First-principles data

DFT (PBEsol) gives PdCuSbO (No. 129) an electronic density of states near the Fermi level (within about 0.2 eV) of 0.575 states/eV per atom, a G$_{Hill}$ of 11.36 GPa, an aggregate Young's modulus Y (VRH) of 32.70 GPa, a c$_{11}$ of 137.8 GPa, a c$_{12}$ of 116.1 GPa and a c$_{13}$ of 65.01 GPa. DFT (PBEsol) predicts that CsRb$_{2}$GaF$_{6}$ (No. 2) has a direction-averaged optical dielectric constant of 2.203 and a static refractive index n(0) averaged over directions of 1.484. DD-r2SCANH predicts that Rb$_{2}$SeBr$_{4}$I$_{2}$ (No. 12) has a calculated bandgap energy of 2.53 eV. r2SCAN+SOC gives Ag$_{2}$CdSiS$_{3}$Te (No. 8) a calculated bandgap energy of 0.95 eV. MACE-MPA-0 (machine-learned potential) predicts that PdNiCuAl (No. 119) has a c$_{44}$ of 89.57 GPa, a VRH Poisson's ratio of 0.365, a longitudinal wave velocity of the polycrystalline aggregate of 5.115 km s⁻¹, a polycrystalline shear wave velocity of 2.356 km s⁻¹ and an elastic Debye temperature θ$_{D}$ of 336.7 K. DFT (PBEsol) gives AgCu8 (I4/mmm) (+2.4% biaxial strain in the (001) plane) a min. optical phonon freq. at Γ (imag. as negative) of 67.19 cm⁻¹. PET-OMat-S (machine-learned potential) gives Zr2NiAg (Fm-3m) a c$_{11}$ of 118.9 GPa, a c$_{12}$ of 119.7 GPa and a c$_{44}$ of 25.00 GPa. DFT (r2SCAN) predicts that Sn3Pb2Si3 (P3m1) (+1% biaxial strain in the (10-10) plane, other dimensions held) has a mean nearest-neighbour (NN) spacing of 2.657 Å, a distance from tin to the closest atom in its first coordination shell of 2.621 Å and a largest Sn–ligand distance in the first coordination shell of 2.961 Å. DFT (PBEsol) predicts that Au1 Mn3 N1 (P$\bar{4}$m2, #115) has an E$_{f}$ of -0.29 eV/atom. evGW0@r2SCAN predicts that InNbO$_{4}$ (No. 13) has a calculated direct band gap of 5.208 eV. SCAN predicts that Au1 N1 Sr2 (R$\bar{3}$m, #166) has a calculated direct band gap of 0.840 eV. HSE12 gives RhCu (No. 221) a c$_{44}$ of 148.8 GPa, a maximum spin magnetic moment on a single atom of 1.197 μB and a VRH Poisson's ratio of 0.343. DFT (r2SCAN) gives Li$_{4}$ZnN$_{2}$ (No. 166) (remark: doubtful) an E$_{f}$ of -0.48 eV/atom. vdW-DF gives MnGaGe (No. 129) (under uniaxial strain of -2.4% in the [100] direction) (remark: doubtful) a ΔE vs. the undeformed cell of 1.885 meV atom⁻¹. DFT (r2SCAN) predicts that ZrRuZn$_{2}$ (No. 123) has a resistivity–mean free path product in the basal plane of 7.996 10⁻¹⁶ Ω m² and a (ρλ)_c of 13.66 10⁻¹⁶ Ω m². hybrid DFT (HSE06) gives Sc$_{2}$TaNbO$_{8}$ (No. 3) an elastic Debye temperature θ$_{D}$ of 537.3 K. DFT (r2SCAN) predicts that NbAuB (No. 189) has a V/N of 13.5 Å^3/atom. DFT (PBEsol) gives ordered Mg$_{0.75}$Zn$_{0.25}$O (No. 47) (under biaxial strain of -2.4% in the (001) plane) a calculated direct band gap of 3.616 eV. DFT-LDA predicts that Ge4SSeTe2 (R3m, No. 160) (at 1.5 GPa) has a calculated direct band gap of 0.553 eV. DFT (PBEsol) predicts that AuInGeO$_{4}$ (No. 82) has a min. optical phonon freq. at Γ (imag. as negative) of -54.75 cm⁻¹. r2SCAN+D3(BJ) gives NbW$_{3}$O$_{8}$ (No. 160) a V/N of 11.6 Å^3/atom. DFT (r2SCAN) gives Ni6BSi2 (P-62m) an E$_{f}$ of -0.47 eV/atom. DFT (PBEsol) predicts that SrSbPO6 (P312) has a calculated direct band gap of 3.581 eV. DFT (PBEsol) gives CaZn$_{2}$As$_{2}$ (No. 164) a V/N of 20.4 Å^3/atom. Experimentally, it has a volume of 21.03 Å³/atom (diffraction). DFT (PBEsol) predicts that CuCd$_{2}$InS$_{4}$ (No. 121) (remark: doubtful: the gap is so narrow that the bands may be inverted) has a hole effective mass (harmonic mean over directions) of 0.192 m0. DFT (r2SCAN) gives AlGaSe$_{5}$ (No. 82) (remark: doubtful) a hole effective mass (harmonic mean over directions) of 0.721 m0. TASK gives Ag$_{2}$CdSiSSe$_{3}$ (No. 8) (remark: doubtful) a hole effective mass (harmonic mean over directions) of 0.807 m0. optB88-vdW gives TiV$_{2}$Ru (No. 71) an E$_{f}$ of -0.37 eV/atom. evGW@r2SCAN gives ordered InTe$_{0.5}$Se$_{0.5}$ (No. 160) a calculated bandgap energy of 0.99 eV. DFT (r2SCAN) gives ordered Ba$_{0.5}$Sr$_{0.5}$Zn$_{2}$ (No. 44) an E$_{f}$ of -0.21 eV/atom. hybrid DFT (HSE06) gives BaS2 (Immm) a lattice constant a of 5.390 Å, a cell length b of 5.614 Å, a cell parameter along the c axis of 6.046 Å, a theoretical density of 3.657 g/cc and a mean nearest-neighbour (NN) spacing of 2.460 Å. In experiments on BaS2 (YbS2 type, C2/c), the density is 3.84 g/cm³ (single crystal, X-ray density, X-ray diffraction). PET-OMAD-S+D3(BJ) (machine-learned potential) gives Sn2SiS2Se4 (P3m1) an E$_{f}$ of -0.41 eV/atom.